L11 PdAg [R-3m] by r2SCAN → bulk modulus 143 GPa
FeCo₄Ni₄ [#164] by r2SCAN → bulk modulus 208 GPa
SrIr₂Si₂ [#139], non-spin-polarized by r2SCAN → bulk modulus 114 GPa
BaThTe₄ [#12] by r2SCAN+rVV10 → bulk modulus 41 GPa
TaMoN [P4/nmm] by PBEsol → bulk modulus 329 GPa
cubic perovskite CsSrCl₃ by r2SCAN+rVV10 → bulk modulus 25 GPa
cubic Sr₂ZnMoO₆, non-spin-polarized by r2SCAN → bulk modulus 154 GPa
MnFe₅Co₆ [#71] by r2SCAN → bulk modulus 200 GPa
Ca2TaMoO6 [P21/c] by r2SCAN+U → bulk modulus 174 GPa
Li₂Fe₂Si₃O₁₀ [#1] by r2SCAN+U → bulk modulus 65 GPa
ScWTc2 [Fm-3m] by r2SCAN → bulk modulus 231 GPa
Tl4SI2 [Pbam] by r2SCAN+rVV10 → bulk modulus 16 GPa
Ru₂TiGe [#225] by r2SCAN → bulk modulus 250 GPa
Mn₂FeCr₃O₈ [#166] by r2SCAN+U → bulk modulus 184 GPa
Ti₈AlC₄ [#194] by r2SCAN → bulk modulus 144 GPa
Sc₅ZrCo₄ [#8] by r2SCAN → bulk modulus 75 GPa
γ-NaBH₄ by r2SCAN → bulk modulus 22 GPa; vs lab value: NaBH4 (Fm-3m): bulk modulus 15 GPa
KFe₂Al₃Si₂O₁₀(OH)₂ [#1] by r2SCAN → bulk modulus 59 GPa
V₃BO₆ [#62] by r2SCAN+U → bulk modulus 199 GPa
Ba2OTe [P4/nmm] by r2SCAN+rVV10 → bulk modulus 41 GPa
S [#148] by r2SCAN+rVV10 → bulk modulus 14 GPa; vs lab value: S (orthorhombic, Fddd): bulk modulus 7.7 GPa
Mg₂Si [#225] by r2SCAN → bulk modulus 58 GPa; vs lab value: bulk modulus 55 GPa
HfFeSb [#62] by r2SCAN → bulk modulus 123 GPa
Al₁₁O₁₅N [#8] by r2SCAN+rVV10 → bulk modulus 221 GPa
Y₂MgZrO₆ [#14] by r2SCAN → bulk modulus 157 GPa
Cs₂MoCl₆ [#139] by r2SCAN → bulk modulus 12 GPa
InSn3Te4 [P4/mmm] by r2SCAN → bulk modulus 43 GPa
BiInTe [#166] by r2SCAN+rVV10 → bulk modulus 26 GPa
Ti2BC [Cmcm] by r2SCAN → bulk modulus 226 GPa
LiFeGeO4 [Imma] by r2SCAN+U → bulk modulus 141 GPa
ordered Cd₀.₂₅Zn₀.₇₅Se [#215] by r2SCAN+rVV10 → bulk modulus 64 GPa
MnPd₇ [#225] by r2SCAN → bulk modulus 175 GPa